Volume, by material and method

C12H16AuS8 (P1)
- calculated, r²SCAN+rVV10: 11.78 Å³/atom
- lab: 12.58 Å³/atom (293 K, diffraction)

LiSrP3O9 (P-1)
- calculated, r²SCAN+rVV10: 12.18 Å³/atom
- calculated, r²SCAN: 12.5 Å³/atom
- lab: 12.39 Å³/atom (296 K, diffraction)

Bi4O5I2 (P21)
- calculated, r²SCAN: 22.15 Å³/atom
- lab: 21.48 Å³/atom (diffraction)

Ba7SiO4(BO3)3Br (P63mc)
- calculated, r²SCAN: 16.41 Å³/atom
- calculated, r²SCAN+rVV10: 16.14 Å³/atom
- lab: 16.14 Å³/atom (296 K, diffraction)

SbO(AsO4) (P212121)
- calculated, r²SCAN+D4: 14.05 Å³/atom
- calculated, HSEsol: 14.01 Å³/atom
- calculated, r²SCAN: 14.24 Å³/atom
- calculated, r²SCAN+rVV10: 14 Å³/atom
- calculated, HSE: 14.36 Å³/atom
- lab: 14.04 Å³/atom (diffraction)

Ag4SiO4 (P42/n)
- calculated, GGA-PBE: 15.2 Å³/atom
- calculated, r²SCAN+rVV10: 14.18 Å³/atom
- calculated, HSEsol: 14.39 Å³/atom
- calculated, r²SCAN: 14.53 Å³/atom
- calculated, SevenNet-l3i5 (machine-learned potential): 15.27 Å³/atom
- calculated, HSE: 15.17 Å³/atom
- calculated, GGA-PBEsol: 14.12 Å³/atom
- lab: 14.75 Å³/atom (diffraction)

orthorhombic YFeO3
- calculated, revPBE: 11.67 Å³/atom
- calculated, PBE+D3: 11.21 Å³/atom
- calculated, DFT-LDA: 9.81 Å³/atom
- calculated, PBE0: 11.2 Å³/atom
- calculated, GGA-PBE: 11.42 Å³/atom
- calculated, HSE: 11.2 Å³/atom
- calculated, GGA-PBEsol: 10.96 Å³/atom
- calculated, r²SCAN0: 11.09 Å³/atom
- lab: 11.19 Å³/atom (diffraction)

ErNiSb (F-43m)
- calculated, GGA-PBE: 21.47 Å³/atom
- calculated, PET-OMat-S (machine-learned potential): 20.92 Å³/atom
- lab: 20.55 Å³/atom (diffraction)